MgGdEuP2 [Cmc21]
functional: PBE+U
formation energy per atom: -1.01 eV atom⁻¹

HfO4Ti [P2_1/c, no. 14]
functional: SevenNet-0 (machine-learned potential)
formation energy per atom: -3.30 eV atom⁻¹
expt.: HfO4Ti (orthorhombic alpha-PbO2 type, disordered, Pbcn): formation enthalpy -2034 kJ/mol, or -3.513 eV/atom (powder, 298 K, oxide-melt solution calorimetry with tabulated oxide enthalpies)

Co3IrSi4 [R3, no. 146]
functional: DFT-LDA
remark: doubtful: it includes the strain energy of another functional's geometry
formation energy per atom: -0.70 eV atom⁻¹

MoReSe4 [P-6m2, no. 187]
functional: r²SCAN
remark: doubtful: it includes the strain energy of another functional's geometry
formation energy per atom: -0.41 eV atom⁻¹